BaNi2(PO4)2 (R-3) by GGA-PBE -> maximum local moment m_max 1.58 Bohr magnetons, volume magnetization μ_0M 0.00 T, magnetic energy difference ΔE = E_other − E_FM (lowest-energy other order) -18 meV per magnetic atom [lab value: ordered moment = 2 μB (for Ni, 4.2 K, neutron diffraction)]
Nd3FeO6 (Cmc2_1) by r2SCAN+U fit to orders -> spin-wave bandwidth from exchange constants fitted to magnetic orderings 3 meV, Weiss constant from a fit to ordered spin states 18 K, spin wave stiffness coefficient from exchange constants fitted to spin configurations 7 meV Å²
CuBeInS3 (Cc) by HSE -> calculated smallest direct band-gap energy E_g,dir 2.21 eV
AgCuIn2S4 (I-4) by HSE -> calculated electronic band gap 1.32 eV